cubic Pb4Se3S (space group Pm-3m) / DFT-HSE06 / calculated smallest direct gap 0.809 eV
orthorhombic GaAl2N3 (space group Immm) / HSE06@PBE / calculated smallest direct gap 3.924 eV [experiment: GaAl2N3 (alloy, P63mc): band gap 4.87 eV (film, optical transmittance and reflectance)]
rhombohedral Li2ZrWO6 (space group R3), -3% (0001) biaxial strain / HSE06@PBE / calculated smallest direct gap 5.025 eV
In2AlN3 (space group P3m1) / HSE06@PBE / calculated smallest direct gap 1.152 eV
hexagonal WMo3S8 (space group P-6m2), -1% (0001) biaxial strain / HSE06@PBE / calculated smallest direct gap 2.399 eV
hexagonal cesium magnesium chloride (space group P6_3/mmc), -1.5% (0001) biaxial strain / DFT (LDA) / calculated smallest direct gap 5.521 eV [experiment: unstrained CsMgCl3 (P63/mmc): band gap 8.5 eV]
orthorhombic Pb4Se3Te (space group Imm2) / HSEsol / calculated smallest direct gap 1.293 eV
CrMoO6, free-standing 2D crystal, under an in-plane biaxial strain of +0.5% / LDA+U / calculated smallest direct gap 1.494 eV
monoclinic Ge2SiN4 (space group Cc), +3% (100) biaxial strain / DFT (LDA) / calculated smallest direct gap 2.228 eV
Pt3SSe5, free-standing 2D crystal / revTPSS / calculated smallest direct gap 1.527 eV
cubic CaCdCo4O8 (space group F-43m), at 20 GPa / DFT-HSE06 / calculated smallest direct gap 3.889 eV
tetragonal strontium hydride iodide (space group P4/nmm) / GW (G₀W₀@PBE) / calculated smallest direct gap 4.745 eV